Computed values

According to DFT (PBEsol), SnCN2 [R-3m] has a lowest zone-centre optic mode frequency (negative when imaginary) of 11.39 cm^-1.
At the DFT (PBEsol) level, ZrN (zirconium mononitride) [P63/mmc] (+0.5% [0001] uniaxial strain) shows an average transverse strain of -0.098 %.
According to DFT (r2SCAN), Sr2HfTiO6 [P4/mmm] (at 3 GPa) has a volume of 13 Å^3/atom.
At the PET-OMat-S (machine-learned potential) level, Rb2ScAgCl6 [P4/mmm] (remark: without LO-TO splitting) shows a highest-frequency Γ mode without LO–TO splitting of 300 cm^-1.
According to DFT (PBE), MoCr2Si6 [C222] has a volume of 12 Å^3/atom.
At the DFT (PBE) level, ScGa2AlO6 [Cm] (at p = 3 GPa) shows a calculated bandgap energy of 3.3 eV.
At the DFT (PBE) level, Cd6SSe3Te2 [P3m1] shows a density of states within about 0.4 eV of the Fermi energy of 0.189 states/eV per atom.
According to DFT (PBEsol), InGaO3 [R3c] (remark: without LO-TO splitting) has a highest-frequency Γ mode without LO–TO splitting of 632 cm^-1.
At the DFT (r2SCAN) level, rutile-type zirconium oxide [P42/mnm] (remark: doubtful: it includes the strain energy of another functional's geometry) shows an E − E(C2/m) of -28.21 meV per atom.
At the PET-MAD-S 1.6 (machine-learned potential) level, NbAs [P63mc] (remark: doubtful: it relaxed to a cell whose proportions differ from the given one's by over 8%) shows a ΔHf of 0.0 eV per atom.
Measurements on ZnS (hexagonal (C6v)) find an electron mass of 0.28 m_e (single crystal). At the DFT (r2SCAN) level, ZnS [P63mc] shows a CBM effective mass of 0.19 m₀.
At the MACE-MPA-0 (machine-learned potential) level, hP12-tungsten diboride [P63/mmc] shows a C44 of 157.5 GPa, a polycrystalline Poisson's ratio ν (Hill average) of 0.258, a longitudinal sound velocity vl (polycrystalline) of 6.879 km s⁻¹, a polycrystalline transverse sound velocity of 3.926 km s⁻¹ and a θD from elastic constants of 617.5 K.
At the DFT (PBEsol) level, Li2MnSiO4 (lithium manganese orthosilicate) [Fmm2] (+0.5% (100) biaxial strain) shows a net magnetization of 0.0 μ_B/atom.
According to LAK, YbZnS2 [R-3m] has a CBM effective mass of 0.34 m₀.
At the MACE-MPA-0+D3(BJ) (machine-learned potential) level, WMoS2Se2 [Pm] (+3% (001) biaxial strain) shows a volume of 20 Å^3/atom.
At the DFT (LDA) level, CuPt-ordered GaAlAs2 (at p = 0.5 GPa) shows a calculated minimum vertical band gap of 0.553 eV.
According to DFT (PBEsol), Mn2ReCSn [P4/mmm] (+1% equibiaxial strain in (001), other strain components zero) has a density of states within about 0.2 eV of the Fermi energy of 0.612 states/eV per atom, a degree of spin polarisation around EF of -22.18 %, a largest on-site spin moment of 1.371 μ_B, an E(ε) − E(0) of 4.548 meV per atom and a ⟨σ∥⟩ (tension positive) of 5.897 GPa.
At the r2SCAN+rVV10 level, Pb2BiNbO6 [Pmm2] shows a calculated minimum vertical band gap of 1.814 eV.
As measured, LuS (Fm-3m) has a formation enthalpy of -416.6 kJ/mol (powder, 298 K, Knudsen effusion mass spectrometry with Gibbs-Duhem integration). According to DFT (r2SCAN), B1 lutetium monosulfide has a ΔHf of -2.1 eV per atom.
Experimentally, TaP (non-centrosymmetric body-centred tetragonal (NbAs type), I41md) has a highest zone-centre phonon of 410.9 cm⁻¹ (single crystal, 300 K, polarized micro-Raman). At the vdW-DF-C09 level, TaP [P-6m2] (remark: without LO-TO splitting) shows a highest-frequency Γ mode without LO–TO splitting of 368 cm^-1.
According to PBE0@PBE, a sheet of HfZrAs2I2 has a calculated bandgap energy of 2.1 eV.
At the MACE-MPA-0 (machine-learned potential) level, FePdNi2 [R3m] (-3% [0001] uniaxial strain) shows an E(ε) − E(0) of 10.65 meV per atom and a σ (uniaxial, tension positive) of -8.952 GPa.
According to PET-OMat-S (machine-learned potential), Ta2Ti3Si [P63/mmc] (remark: doubtful: it relaxed to a cell whose proportions differ from the given one's by over 8%) has a C44 of 61.18 GPa, a polycrystalline Poisson's ratio ν (Hill average) of 0.324, a longitudinal sound velocity vl (polycrystalline) of 4.980 km s⁻¹, a polycrystalline transverse sound velocity of 2.539 km s⁻¹ and a θD from elastic constants of 330.4 K.
In the lab, MgSb2O6 (P42/mnm) shows a volume of 10.97 Å³/atom (diffraction). According to MACE-MPA-0 (machine-learned potential), MgSb2O6 (magnesium antimonate) [P-421m] has a volume of 12 Å^3/atom.
According to DFT (PBE), InGa2P3 [P63mc] has a polycrystalline transverse sound velocity of 3.132 km s⁻¹ and a θD from elastic constants of 365.7 K.
According to rev-vdW-DF2, ZrMoTe4 [P-6m2] has a bulk resistivity × MFP, c direction of 378.8 10⁻¹⁶ Ω m².
At the GLLB-SC level, RbScHf2O6 [Amm2] shows a CBM effective mass of 1.76 m₀.
According to DFT (r2SCAN), InAl5N5Sb [P3m1] (+2% equibiaxial strain in (0001), other strain components zero) has a calculated bandgap energy of 0.0 eV.
At the MACE-MPA-0 (machine-learned potential) level, BaInAlO4 [R3m] shows a C11 of 118.0 GPa, a C12 of 89.35 GPa, a C13 of 93.31 GPa, a C33 of 242.2 GPa and a C44 of -82.05 GPa.
In the lab, Si (Fd-3m) shows a smallest direct gap of 3.48 eV. According to GW (G0W0@PBE), lonsdaleite silicon has a calculated minimum vertical band gap of 1.593 eV.
At the DFT (r2SCAN) level, In3GaP2As2 [Cm] (+1% uniaxial strain along [010], other dimensions held) shows an E(ε) − E(0) of 0.899 meV per atom and a σ (uniaxial, tension positive) of 1.169 GPa.
At the PBE+D3 level, In2PSb [P-4m2] shows a lowest zone-centre optic mode frequency (negative when imaginary) of 47.01 cm^-1.